Simulation summary

When Sc2CSe (space group P63/mmc) is calculated with DFT-PBEsol, the volume is 15.9 Å³ per atom.
We ran DFT (LDA) on ordered AlP0.5As0.5 (space group R3m) ((0001) plane strained biaxially by +1.5%) and found that its volume is 21.9 Å³ per atom.
In experiments on FePt (P4/mmm), the volume is 13.80 Å³/atom (diffraction). When L10 iron platinum (space group P4/mmm) is calculated with SCAN, the volume is 13.5 Å³ per atom.
When ordered Sc3Ag2Al0.5In0.5 (space group I4/mmm) is calculated with r2SCAN+rVV10, the volume is 20.0 Å³ per atom.
When SrCuGe2Si (space group I4mm) is calculated with N12, the volume is 18.4 Å³ per atom.
Measurements on MgMoO4 (C2/m) find a volume of 13.23 Å³/atom (293 K, diffraction). We ran SCAN+rVV10 on wolframite-type magnesium molybdate and found that its volume is 10.7 Å³ per atom.
When PbHfO3 (Pbam) is measured, the volume is 14.10 Å³/atom (100 K, diffraction). We ran DFT-PBEsol on lead hafnium oxide (space group P21/m) and found that its volume is 14.8 Å³ per atom.
When Mg2BeHg3Se3Te3 (space group Cm) is calculated with HISS, the volume is 28.6 Å³ per atom.
We ran WC on ordered Rb0.5K0.5AgTe (space group P-3m1) and found that its volume is 32.3 Å³ per atom.
We ran r2SCAN+D3(BJ) on AuGaTe2 (space group I-42d) and found that its volume is 29.5 Å³ per atom.
When As2OSeS (space group P1) ((010) plane strained biaxially by -0.8%) is calculated with HSE06+D3(BJ), the volume is 20.0 Å³ per atom.
We ran DFT-HSE06 on ordered CdS0.25Te0.75 (space group P3m1) and found that its volume is 32.8 Å³ per atom.
We ran N12 on Si10GeC (space group Cm) and found that its volume is 17.7 Å³ per atom.
In the lab, TiRu (Pm-3m) shows a volume of 14.47 Å³/atom (diffraction). When TiRu (space group Cmmm) is calculated with SG4, the volume is 14.3 Å³ per atom.
Experiment gives SnSe2 (P-3m1) a volume of 25.74 Å³/atom (diffraction). When 1T-stannic selenide is calculated with HSE06+D3(BJ), the volume is 24.8 Å³ per atom.
When Ta3PtN (space group Pm-3m) is calculated with rVV10, the volume is 15.4 Å³ per atom.